Calculated properties

r2SCAN+rVV10 gives Zn4Se3Cl2 [#4] a mean atomic volume of 22.9 Å3/atom. r2SCAN predicts that ScZr3Mn2Al6 intermetallic [#156] has a mean atomic volume of 17.6 Å3/atom. HSE06 gives Zn4Sb2O9 [#165] a mean atomic volume of 11.0 Å3/atom. r2SCAN predicts that BaNb2O5 [Cmmm] has a mean atomic volume of 12.8 Å3/atom. r2SCAN gives Fe2Pd intermetallic [#227] a mean atomic volume of 13.1 Å3/atom. r2SCAN predicts that the zinc scandium zirconium nitride ZnScZr2N2 [#194] has a mean atomic volume of 14.6 Å3/atom. r2SCAN gives the nickel copper tin antimonide Ni2Cu5Sn4Sb4 [#8] a mean atomic volume of 19.1 Å3/atom. r2SCAN0 gives ThMg16Si7O32 [#121] a mean atomic volume of 9.6 Å3/atom. r2SCANh predicts that Zn8Ta7O24(HCO3) [#6] has a mean atomic volume of 13.2 Å3/atom. r2SCAN predicts that the magnesium rhodium telluride Mg2RhTe3 [#194] has a mean atomic volume of 24.3 Å3/atom. HSE06 gives orthorhombic YLaO3 [#62] a mean atomic volume of 15.2 Å3/atom. r2SCANh gives Cu16ZnGa6SnB8S32 [P-4] a mean atomic volume of 16.4 Å3/atom. r2SCAN predicts that SrB2S4 [R-3] has a mean atomic volume of 22.6 Å3/atom. Experimentally, SrB2S4 (R-3) has a volume of 21.93 Å³/atom (diffraction). HSE06 gives RaSi3O7 [#4] a mean atomic volume of 15.7 Å3/atom. r2SCANh predicts that Zn12Mg3GeSe16 [#217] has a mean atomic volume of 23.9 Å3/atom. r2SCAN gives Zr2KAsS2 [#164] a mean atomic volume of 22.1 Å3/atom. r2SCAN predicts that Ti4GaC3 [P63/mmc] has a mean atomic volume of 11.9 Å3/atom. r2SCAN gives the titanium copper gold silicide Ti2CuAuSi2 [#115] a mean atomic volume of 14.9 Å3/atom. r2SCAN+rVV10 predicts that the calcium platinum iodide Ca6PtI10 [#2] has a mean atomic volume of 38.4 Å3/atom. HSE06 gives the strontium tungsten oxide Sr4W3O13 [#2] a mean atomic volume of 15.7 Å3/atom. r2SCAN gives Heusler InTiCu2 [#225] a mean atomic volume of 14.9 Å3/atom. Measurements on it find a volume of 15.05 Å³/atom (diffraction). r2SCAN+rVV10 gives the potassium barium bismuth iodide KBa2BiI2 [#123] a mean atomic volume of 39.9 Å3/atom. r2SCAN gives U2CuAu3 intermetallic [#69] a mean atomic volume of 19.9 Å3/atom. r2SCAN predicts that W3ReN8 [P-6m2] has a mean atomic volume of 9.5 Å3/atom.